We ran BLYP+D3(BJ) on SnGe2Si3N8 (R-3m) and found that its calculated widest gap near the Fermi level is 1.889 eV and its calculated gap between filled and empty levels is 1.889 eV.
When a Cl_Se center (next to 2 Cd and 2 Hg) in Cd2HgSe2Te (Cm) (1 in 12) is calculated with DFT-r2SCAN, the calculated widest gap near the Fermi level is 0.479 eV and the calculated gap between filled and empty levels is 0.000 eV.
We ran DD-RSH-CAM on a Cl_C center in AgBC4N4 (P-43m) (6.25% Cl) and found that its calculated widest gap near the Fermi level is 4.425 eV, its calculated gap between filled and empty levels is 4.425 eV, its net spin moment of the cell is 1 μB and its largest spin moment on one atom is 1.171 μB.
We ran DD-r2SCANH on a V_In⁰ center (site 1 of 3) in Sc4In3AlN8 (R3m) (48-atom cell) (remark: doubtful: the moment doesn't fit the electron count, so bands are partly filled on this k-mesh) and found that its calculated widest gap near the Fermi level is 1.034 eV, its calculated gap between filled and empty levels is 0.000 eV, its net spin moment of the cell is 0.780 μB and its largest spin moment on one atom is 0.370 μB.
When a Cs_Rb⁰ center in CsRbC2 (Pnma) (32-atom cell) is calculated with DD-r2SCANH, the calculated widest gap near the Fermi level is 6.333 eV and the calculated gap between filled and empty levels is 6.333 eV.
When a Li_i⁰ center in hexagonal La2O3 (P-3m1) (30-atom cell) is calculated with RS-DDH, the calculated widest gap near the Fermi level is 3.999 eV, the calculated gap between filled and empty levels is 0.000 eV, the net spin moment of the cell is 1 μB and the largest spin moment on one atom is 0.057 μB. When undoped La2O3 (P-3m1) is measured, the band gap is 5.4 eV (single crystal, optical absorption edge).
When In8Te3Se3S2 (Pm) is calculated with DD-r2SCANH, the calculated widest gap near the Fermi level is 1.431 eV and the calculated gap between filled and empty levels is 1.431 eV.
When Ag substituting for Pb in Cs2PbTe2 (C2/c) (1 in 6) is calculated with HISS, the calculated widest gap near the Fermi level is 1.997 eV, the net spin moment of the cell is 1 μB and the largest spin moment on one atom is 0.091 μB.